Calculated properties

| compound | symmetry | case | experiment | theory | cell volume per atom [Å³/atom] |
|---|---|---|---|---|---|
| NiIn2 | P4/mmm | - | - | DFT (r2SCAN) | 19.6 |
| CsRbBr2F2 | I4mm | - | - | PET-MAD-S 1.6 (machine-learned potential) | 29.0 |
| Y2Sc2GaN5 | Immm | - | - | hybrid DFT (HSE06) | 12.4 |
| CdZnS2 | R3m | - | - | DFT (PBEsol) | 21.9 |
| BaPtZn2Si | I4mm | - | - | optB88-vdW | 21.1 |
| Lu3GeSe2 | Immm | - | - | optB88-vdW | 23.1 |
| YTiIrZn | F-43m | - | - | hybrid DFT (HSE06) | 18.0 |
| KZnAuSe2 | Cmme | - | - | hybrid DFT (HSE06) | 27.7 |
| Ga4In2As5Sb | P3m1 | - | - | GFN1-xTB (tight binding) | 25.6 |
| ErCu4Zn | F-43m | - | - | PET-OMat-S (machine-learned potential) | 14.6 |
| Ga4BP4Sb | R3m | at 6 GPa | - | PET-OMAD-S (machine-learned potential) | 18.4 |
| Zn2Hg3STe4 | Cm | - | - | SG4 | 29.7 |
| Sc2NiSb | Amm2 | - | - | DFT (r2SCAN) | 20.1 |
| LaAgPt2Al2 | Cccm | - | - | r2SCAN-L | 19.0 |
| Ba2ZrPbO6 | Fm-3m | uniaxial strain ∥ [111]: -0.5% | - | DFT (PBEsol) | 15.0 |
| TaW4Ti | Cmm2 | - | - | DFT (PBEsol) | 16.0 |
| MgHgZn2S4 | R3m | - | - | DFT-LDA | 21.0 |
| MgRh2In | Fm-3m | - | - | PET-OMat-S (machine-learned potential) | 16.0 |
| Cd2OS | P3m1 | at 2 GPa | - | SevenNet-l3i5 (machine-learned potential) | 20.7 |
| SrMn2C2 | I4/mmm | - | - | hybrid DFT (HSE06) | 13.6 |
| PtSbTe | Pmn2_1 | - | - | DFT (PBEsol) | 24.5 |
| WRuAl | I4mm | - | - | MS2 | 14.1 |
| SiC | Imm2 | at 10 GPa | SiC (R3m) at ambient pressure: volume = 10.33 Å³/atom (diffraction) | MEAM (force field) | 9.6 |
| PtAuAl4 | P4/mmm | - | - | PET-MAD-S 1.6 (machine-learned potential) | 17.7 |
| LuSc3O6 | R-3 | - | - | PET-OMat-S (machine-learned potential) | 13.1 |
| YAgOSe | R-3m | - | - | hybrid DFT (HSE06) | 18.6 |
| ZrS2 | P6_3mc | - | - | DFT-LDA | 21.6 |
| InAlSn2 | P4/mmm | - | - | SCAN | 24.7 |
| ZrTiSnTe6 | P3m1 | - | - | r2SCAN+rVV10 | 30.5 |
| TiVN | P3m1 | - | - | DFT-LDA | 10.9 |
| RuCo2Ag | P3m1 | at 6 GPa | - | OFR2 | 12.5 |
| In2SnI4 | C2/m | at 0.5 GPa | - | DFT (PBEsol) | 36.4 |